Calculated properties

We ran r²SCAN+rVV10 on orthorhombic ordered Zr0.25Ti0.75O2 (C222) (remark: doubtful) and found that its hole effective mass (harmonic mean over directions) is 2.355 m₀.
When tetragonal Cs2AuSbBr6 (P4/mmm) is calculated with r2SCAN, the volume per atom is 35.9 A^3/atom.
When trigonal GeSc4Te7 (P-3m1) is calculated with optB88-vdW, the electron effective mass m* is 0.63 m₀.
When YBa2NbO6 (P4/mmm) is calculated with r2SCAN, the formation energy per atom is -3.27 eV atom⁻¹.
We ran r2SCAN on cubic RbZnF3 (remark: doubtful) and found that its hole effective mass (harmonic mean over directions) is 1.248 m₀.
When trigonal Sn2CSi (P3m1) (+1.2% uniaxial strain parallel to [0001]) is calculated with PET-OMat-S (machine-learned potential), the E(ε) − E(0) is 1.066 meV per atom and the applied uniaxial stress (σ > 0 for tension) is 1.371 GPa.
We ran r2SCAN on hexagonal WO3 (P6/mmm) (at 8 GPa) and found that its a is 7.299 Å, its lattice parameter c is 3.768 Å, its mass per unit volume is 6.643 g/cm³ and its ⟨d_NN⟩ is 1.886 Å. Measurements on WO3 (P6/mmm) at ambient pressure find a = 7.298, c = 3.899 Å (powder, diffraction). Measurements on WO3 (monoclinic, P21/c) at ambient pressure find a density of 7.2 g/cm³.
We ran PBE on Pt3NiGeSi3 (Pm) (at 8 GPa) and found that its electronic density of states near the Fermi level (within about 0.2 eV) is 0.265 states/eV per atom.
We ran HSE06 on monoclinic YSc4InN6 (yttrium scandium indium nitride) (Cm) and found that its computed energy band gap is 1.68 eV.
We ran r2SCAN on rhombohedral PbHfO3 (lead hafnium oxide) (R3m) (+2% equibiaxial strain in (0001), other strain components zero) and found that its computed minimum direct energy gap is 3.462 eV. Experiment gives unstrained PbHfO3 (perovskite, Pbam) a band gap of 3.4 eV (optical measurement).
When tetradymite-type Sb2SeTe2 is calculated with r²SCAN+D3(BJ), the volume per atom is 30.8 A^3/atom. Experimentally, it has a volume of 30.32 Å³/atom (302 K, diffraction).
We ran PBEsol on zinc blende Si0.5Ge0.5 and found that its polycrystalline shear modulus in the Voigt-Reuss-Hill approximation is 53.66 GPa, its E_Hill is 130.5 GPa, its C11 is 130.0 GPa, its C12 is 49.89 GPa and its C44 is 65.29 GPa.
We ran LDA on orthorhombic ordered AlP0.75As0.25 (Amm2) (-2.4% equibiaxial strain in (001)) and found that its lowest zone-centre optic mode frequency (negative when imaginary) is 73.35 cm-1.
When trigonal Cu2InGaO4 (copper indium gallium oxide) (P-3m1) is calculated with B3LYP, the computed energy band gap is 2.31 eV.
We ran r2SCAN on a 2D slab of TiSnF8 (titanium tin fluoride) and found that its electron affinity χ is 6.98 eV.
We ran PET-OMAD-S (machine-learned potential) on NaLiAl2Se4 (P4/mmm) (remark: without LO-TO splitting) and found that its highest optical phonon frequency at Γ is 341 cm-1.
When trigonal Zn4TeSSe2 (P3m1) (-1% equibiaxial strain in (0001)) is calculated with PET-OMAD-S (machine-learned potential), the E(ε) − E(0) is 1.794 meV per atom and the mean biaxial stress (tension positive) is -1.272 GPa.
We ran r2SCAN on monoclinic V3Co3SnGeSi2 (Pm) (cell parameters taken from Mo3Co3SnGeSi2) and found that its net magnetic moment μ is 0.51 μB/atom.
When RuCoPdNi (Pmmm) is calculated with revPBE, the net magnetic moment μ is 1.07 μB/atom.
We ran PBE+U on Mn2Fe2V2O9 (P-3c1) and found that its maximum local spin moment is 4.560 μB.
We ran PBE0 on NaAgO (F-43m) (-2% biaxial strain in the (001) plane) and found that its computed minimum direct energy gap is 0.819 eV.
We ran PBEsol on tetragonal CrFeZn2 intermetallic (P4/mmm) (remark: not the ground state) and found that its a is 3.010 Å, its lattice parameter c is 5.636 Å, its mass per unit volume is 7.760 g/cm³ and its ⟨d_NN⟩ is 2.540 Å.
We ran GFN1-xTB (tight binding) on face-centered cubic Ir and found that its volume per atom is 15.2 A^3/atom. In the lab, it shows a volume of 14.15 Å³/atom (diffraction).
When HgV2P4O14 (P-1) is calculated with r²SCANh, the net magnetic moment μ is 0.19 μB/atom.
We ran LDA on defect chalcopyrite CdIn2Te4 (I-4) and found that its computed minimum direct energy gap is 0.737 eV. As measured, it has a smallest direct gap of 1.25 eV.
When orthorhombic TiWO5 (titanium tungsten oxide) (Pmn2_1) is calculated with PET-OMat-S (machine-learned potential), the lowest zone-centre optic mode frequency (negative when imaginary) is 29.31 cm-1.
We ran PBE on hexagonal MoP (molybdenum phosphide) (P6_3/mmc) and found that its volume per atom is 14.6 A^3/atom. As measured, MoP (P-6m2) has a volume of 14.35 Å³/atom (diffraction).
We ran PBE on tetragonal K2NaMnF6 (potassium sodium manganese fluoride) (I4/mmm) (-2.4% equibiaxial strain in (001)) and found that its a is 5.737 Å, its lattice parameter c is 8.936 Å, its mass per unit volume is 3.050 g/cm³, its ⟨d_NN⟩ is 2.159 Å, its minimum first-shell coordination distance d_min of Na is 2.187 Å and its maximum distance from Na to its first-shell neighbors is 2.312 Å. Experiment gives unstrained K2NaMnF6 (tetragonal distorted elpasolite, I4/mmm) a = 5.778, c = 8.577 Å.
When litharge (PbO) (-1% equibiaxial strain in (001)) is calculated with LDA, the lowest zone-centre optic mode frequency (negative when imaginary) is 91.38 cm-1.
We ran PBE on trigonal ZrSiC2 (P3m1) and found that its a is 3.342 Å, its lattice parameter c is 11.13 Å, its mass per unit volume is 4.420 g/cm³, its ⟨d_NN⟩ is 1.991 Å, its minimum first-shell coordination distance d_min of Si is 1.859 Å and its maximum distance from Si to its first-shell neighbors is 2.013 Å.
When tetragonal BiScO3 (bismuth scandium oxide) (P4mm) is calculated with HSE06, the computed minimum direct energy gap is 3.325 eV.
When cubic MoMn2Si (molybdenum manganese silicide) (Fm-3m) is calculated with LDA (remark: doubtful: it includes the strain energy of another functional's geometry), the formation energy per atom is -0.34 eV atom⁻¹.